Crystal  Symmetry  Case  Theory  Magnetization M [Bohr magnetons per atom]  expt.
Cu<sub>2</sub>Cr<sub>3</sub>TaS<sub>8</sub>  R-3m  spins up-up-down  DFT (PBEsol)  0.2  -
Hf<sub>2</sub>MnSe<sub>3</sub>S<sub>3</sub>  Cm  on the lattice of Ti2MnSe3S3  DFT (PBEsol)  0.3  -
CoPt<sub>3</sub>  Pm-3m  +1% uniaxial strain along [001]  hybrid DFT (HSE06)  0.8  unstrained Co0.25Pt0.75 (Pm-3m): saturation moment per atom = 0.7 μB
Sr<sub>2</sub>CrTaO<sub>6</sub>  P4/mbm  spins ferromagnetic  TASK  0.3  -
UIrPb<sub>2</sub>  Immm  -  DFT (PBEsol)  0.4  -
ScFeCo  Imma  -  DFT (r2SCAN)  1.0  -
RhCo<sub>3</sub>Ni<sub>2</sub>Al<sub>6</sub>  I4/mmm  -  DFT (LDA)  0.0  -
MnPtPdSi  F-43m  at 4 GPa  DFT (PBEsol)  1.0  -
CsInVCl6  P312  spins 90° spiral  LDA+U  0.0  -
W<sub>2</sub>VS<sub>4</sub>Se<sub>2</sub>  P3m1  spins alternating (0001) planes  r2SCAN+D3(BJ)  0.0  -
PdCo2PtSn2  P3m1  -  PBEsol+SOC  0.3  -
Fe<sub>4</sub>Co<sub>3</sub>  I4/mmm  at 12 GPa  DFT (PBEsol)  2.2  -
CaPuO<sub>4</sub>  R-3m  -  MVS  0.3  -
HfFe4Ag  F-43m  -  DFT (LDA)  0.9  -
NiRhF<sub>6</sub>  P-31c  -  GAM  0.4  -
Mn<sub>2</sub>Fe<sub>4</sub>CoNi<sub>5</sub>  Pmm2  -1% uniaxial strain along [010]  DFT (PBEsol)  1.2  -